Calculated properties

Crystal	Symmetry	System	experimental value	Theory	Computed E$_g$^dir [eV]
HfSnO$_4$	Cmmm	+1.6% biaxial strain parallel to (100), zero out-of-plane strain	-	DFT-LDA	2.257
ordered Ge$_{0.1}$Si$_{0.9}$	Cm	-	-	LAK	1.487
h-BN	-	uniaxial [11-20] strain of +2.4%	BN (hexagonal (h-BN), P63/mmc): smallest direct gap 6.4 eV (film, 300 K, photocurrent spectroscopy)	r2SCAN+rVV10	4.056
Ag5Cl3I2	Immm	+3% biaxial strain in the (001) plane, other dimensions held	-	GGA-PBEsol	0.568
Cs2PbF6	Fm-3m	-	-	HSE06@PBE	5.798
Ba$_2$ZrTiO$_6$	Fm-3m	under an applied pressure of 7.5 GPa	-	GW (G₀W₀@PBE)	3.821
SnGe$_4$SiN$_8$	Pm	-	-	HSE06@PBE	3.296
Cd3ZnS4	P3m1	-	-	HSE06@PBE	2.357